Computed values

With rev-vdW-DF2, we obtain for NaAuTe in Pmma a cell volume per atom of 30 Å³/atom. In experiments on NaAuTe (P63/mmc), the volume is 25.54 Å³/atom (diffraction).

Calculations on Bi2O2Se in R-3 with r2SCAN+D4 yield a net magnetization of 0.0 μ_B/atom.

Calculations on Sr₂CuCoO₄ in Pmmm with r²SCAN yield a cell volume per atom of 13 Å³/atom.

With PBE, we obtain for Nb₂BS₂ in R-3m a density of 5.21 g/cc, a formation energy ΔEcp relative to the most competing phases of 235 meV atom⁻¹, an atomization energy per atom of 6.07 eV per atom and a density of states at the Fermi energy of 0.57 per eV per atom.

Calculations on Cs₃CrO₄ in Pnma with r2SCAN+U (remark: the magnetic order is undecided) yield a max. atomic moment of 0.77 Bohr magnetons, a magnetic polarization J of 0.06 T and an E(lowest non-FM order) − E(FM) of 0.0 meV per magnetic atom.

Calculations on Rb(HF)F·H₂O in Cc with r²SCAN yield a net magnetization of 0.0 μ_B/atom.

Calculations on ErMgF₅ in Immm with r²SCAN (remark: 4f moments left out) yield a net magnetization of 0.0 μ_B/atom.

Calculations on LaMnON in R-3m with r²SCAN yield a ΔHf of -1.9 eV per atom.

With r2SCAN+U, we obtain for Mg₆CdV₂O₁₂ in I4₁/amd a calculated energy gap of 1.6 eV.

Calculations on La₂CoO₄ in Ibam with r2SCAN+U yield a cell volume per atom of 19 Å³/atom. Experiment gives La2CoO4 (Cmce) a volume of 13.50 Å³/atom (diffraction).

Calculations on TiVO2 in R-3m (no spin) with r²SCAN yield a cell volume per atom of 9 Å³/atom.

Calculations on Lu₂BiO₄Cl in Cmcm with PBE yield a net magnetization of 0.0 μ_B/atom.